Q: What does r2SCAN meta-GGA give for GdNiP in P63/mmc, No. 194?
A: The maximum local magnetic moment is 7.12 μB, the saturation magnetic polarisation Js is 1.64 T, the abs(P(EF)) is 35 % and the energy change from FM to the most stable non-FM ordering is 24 meV per magnetic atom.

Q: What does DFT (PBE) give for MgMnNi2 in Fm-3m?
A: The calculated density is 6.27 g/cm^3, the energy relative to competing phases is 86 meV atom⁻¹, the cohesive energy is 3.82 eV/atom and the D(EF) is 0.70 per eV per atom.

Q: What does r2SCAN meta-GGA give for TbZnSn in P63mc, No. 186?
A: The bulk modulus B is 69 GPa.

Task: estimate the r2SCAN+D4 result for BPH3F5 in P21/m, No. 11.
Answer: average volume per atom 10.6 Å^3/atom

Task: estimate the r2SCAN meta-GGA result for SrCrAs in P63/mmc, No. 194.
Answer: average volume per atom 25.0 Å^3/atom

Q: What does r2SCAN meta-GGA give for Cs3Au3Sb2 in R-3m, No. 166?
A: The ΔEf is -0.58 eV/atom.

Q: What does r2SCAN+rVV10 give for KVTeO6 in P3, No. 143?
A: The average volume per atom is 14.6 Å^3/atom.

Q: What does r2SCAN meta-GGA give for MgNi11 in Cmmm, No. 65?
A: The calculated density is 8.49 g/cm^3, the cohesive energy is 4.40 eV/atom and the D(EF) is 0.998 per eV per atom.

Task: estimate the r2SCAN+rVV10 result for LiLa3NI3 in P-31m, No. 162.
Answer: ΔEf -1.39 eV/atom

Q: What does r2SCAN+U give for Mn2CrI7 in C2?
A: The calculated density is 4.17 g/cm^3.

Q: What does DFT (PBE) give for Ti5SnS4 in P-6m2, No. 187?
A: The shear modulus of elasticity is 80 GPa and the Young's modulus is 197 GPa.

Task: estimate the r2SCAN meta-GGA result for CePt4In in F-43m, No. 216.
Answer: ΔEf -0.88 eV/atom

Q: What does r2SCAN meta-GGA give for BaPt2Pb in P63/mmc, No. 194?
A: The average volume per atom is 26.8 Å^3/atom.

Q: What does DFT (PBEsol) give for Na2Ho3F11 in P1, No. 1?
A: The average volume per atom is 13.5 Å^3/atom.

Task: estimate the r2SCAN+U result for ramsdellite manganese(IV) oxide.
Answer: average volume per atom 10.0 Å^3/atom
In experiments on MnO2 (Pnma), the volume is 9.96 Å³/atom (diffraction).

Task: estimate the r2SCAN+U result for VO2 in P-62c.
Answer: calculated density 2.37 g/cm^3 and energy relative to competing phases 71 meV atom⁻¹
As measured, VO2 (monoclinic, P21/c) has a density of 4.65 g/cm³ (X-ray density).